First-principles data

Task: estimate the PBEsol result for Au2AgSn (P4/mmm).
Answer: volume per atom 18.7 Å³ per atom

Experiment gives unstrained SnS (orthorhombic (GeS-type, Pnma)) a band gap of 1.16 eV (single crystal, 20 K, x-polarised optical absorption).
Q: What does PBEsol give for α-tin monosulfide (Pnma, no. 62) (-1.6% (001) biaxial strain) (remark: doubtful: it relaxed to a cell whose proportions differ from the given one's by over 8%)?
A: The computed VBM–CBM gap is 0.46 eV.